First-principles data

formula & symmetry & case & theory & calculated band gap [eV] & experiment \\
\hline
Ag2ZnGeSe4 & I-4 & - & HSE06 & 1.3 & - \\
SrZn2As2 & P-3m1 & - & r²SCAN & 0.7 & - \\
Ba2Ag2S2Se & C2/m & - & HSE06 & 2.0 & - \\
NbWV4 & F-43m & - & HSE06 & 0.0 & - \\
Li2La4Pd3Pt3 & I4/mmm & - & r²SCAN & 0.0 & - \\
Hf2ZrTa3Mn6 & Cmmm & - & optB88-vdW & 0.0 & - \\
Sr2IrNi & R3m & - & vdW-DF2 & 0.0 & - \\
Ba2AuIn3 & Cm & - & PBEsol+D3(BJ) & 0.0 & - \\
BaLaZr2O6 & P4/mmm & on the lattice of BaLaTi2O6 & HSE06 & 0.0 & - \\
YAgSe2 & P3m1 & - & HSE06 & 2.7 & - \\
ScPtCu & Cmcm & - & HSE06 & 0.0 & - \\
YPtSb & F-43m & - & HSE06 & 0.8 & band gap = 0.16 eV (high-temperature resistivity) \\